Computed values

According to PBE, Pt4GeSi3 (Cmc21) has a volume of 16 Å^3/atom.

According to PET-OMat-S (machine-learned potential), GaN3Sc2 (#12) has a volume of 11 Å^3/atom.

At the LDA level, ordered In0.8Al0.2As0.2Sb0.8 (#99) shows a volume of 26 Å^3/atom.

According to PBEsol, Ba2La2MnO6 (#139) has a volume of 16 Å^3/atom.

According to r2SCAN, spinel cadmium aluminum selenide has a volume of 23 Å^3/atom. In experiments on CdAl2Se4 (I-4), the volume is 25.20 Å³/atom (diffraction).

According to PBE, TiNbSi4 (F222) (-1.6% uniaxial strain along [100]) has a volume of 14 Å^3/atom.

According to SevenNet-0 (machine-learned potential), Pd3Sn (#187) has a volume of 18 Å^3/atom. In experiments on Pd3Sn (Pm-3m), the volume is 15.71 Å³/atom (diffraction).

According to PBE+D3(BJ), NbPtSe4 (#10) has a volume of 21 Å^3/atom.

According to PBE, ordered CdSe0.2Te0.8 (#160) has a volume of 35 Å^3/atom.

At the r²SCAN+D3(BJ) level, O7RuSr3Zr (#107) (external pressure of 4 GPa) shows a volume of 14 Å^3/atom.

According to SevenNet-l3i5 (machine-learned potential), ordered In0.5Ga0.25Al0.25N (#115) has a volume of 13 Å^3/atom.

At the PET-MAD-S 1.6 (machine-learned potential) level, cubic hafnium(IV) nitride (#220) (-2% isotropic strain within the (111) plane) shows a volume of 11 Å^3/atom. Measurements on unstrained Hf3N4 (I-43d) find a volume of 10.75 Å³/atom (diffraction).

At the PBE level, B3P4Sc (#160) (external pressure of 3 GPa) shows a volume of 14 Å^3/atom.

According to PBEsol, GeSi3Sn2 (#44) has a volume of 25 Å^3/atom.

According to r2SCAN, ordered Sc0.5Al0.5N (#8) has a volume of 10 Å^3/atom.

According to LDA, K2PbBrF6 (Fm-3m) has a volume of 20 Å^3/atom.

At the CHGNet 0.3.0 (machine-learned potential) level, BaO3SrZn (#44) shows a volume of 17 Å^3/atom.

According to PET-MAD-S 1.6 (machine-learned potential), Sn2Si5C2Ge5 (R3m) has a volume of 20 Å^3/atom.

At the PBEsol level, ordered Hf0.25Zr0.75Si (#25) shows a volume of 18 Å^3/atom.

At the PBE level, ordered Sn0.75Ge0.25O2 (#71) shows a volume of 12 Å^3/atom.

According to PBEsol, Ni4AgCuSn2 (R-3m) has a volume of 13 Å^3/atom.

At the SevenNet-l3i5 (machine-learned potential) level, Ba3O9TaTi2 (#65) (+1% uniaxial deformation along [001]) shows a volume of 14 Å^3/atom.

At the r2SCAN level, InLi3 (#225) shows a volume of 18 Å^3/atom.

At the r2SCAN level, GeNiPtSi (#11) (+3% uniaxial deformation along [010]) shows a volume of 14 Å^3/atom.